First-principles data

Pt2Pd2SiGe3 [Pm] was studied in DFT (PBEsol), where its ΔH_f equals -0.57 eV atom⁻¹. Within DFT-LDA, Al4PAs3 [R3m] is found to have a mean atomic volume of 22.0 Å3/atom. Within PET-OMAD-S (machine-learned potential), SiC [P6_3/mmc] is found to have a structural energy difference relative to the P3m1 form of 725.0 meV/atom. GaInPAs [P1] (P1-type order, 58% pairs of dissimilar atoms) was studied in DFT (PBE), where its ΔH_f equals -0.29 eV atom⁻¹. SnSi5C6 [P3m1] (+1.5% biaxial strain in the (10-10) plane) was studied in GFN1-xTB (tight binding), where its strain energy E_s equals 6.982 meV/atom and its average in-plane normal stress (+ tensile, − compressive) equals 6.285 GPa. Within optB88-vdW, Be2HgCdSe4 [P3m1] is found to have a theoretical minimum direct energy gap of 0.534 eV. HgCd3Se4 [P3m1] was studied in r2SCAN meta-GGA (remark: without LO-TO splitting), where its highest Γ-point phonon frequency equals 193 cm^-1. HfZrSr2O6 [I4/m] was studied in MACE-MPA-0 (machine-learned potential), where its softest optical mode frequency at q = 0 (negative if unstable) equals -84.93 cm^-1. Within r2SCAN meta-GGA, CuO [P4_2/mmc] (uniaxially strained by -1% along [110]) is found to have a mean atomic volume of 10.7 Å3/atom. In experiments on unstrained CuO (C2/c), the volume is 10.13 Å³/atom (diffraction). Sn5MgO6 [Cm] (at a pressure of 10 GPa) was studied in PBE+D3(BJ), where its mean atomic volume equals 14.6 Å3/atom. Within Stillinger-Weber (force field), ZnS [P6_3mc] (+3% (0001) biaxial strain) is found to have a mean atomic volume of 20.3 Å3/atom. Experimentally, unstrained ZnS (16-layer polytype, P63mc) has a volume of 19.78 Å³/atom (diffraction). PbSn2SeTe2 [P2_1/m] was studied in PBE0@PBE, where its theoretical minimum direct energy gap equals 0.932 eV.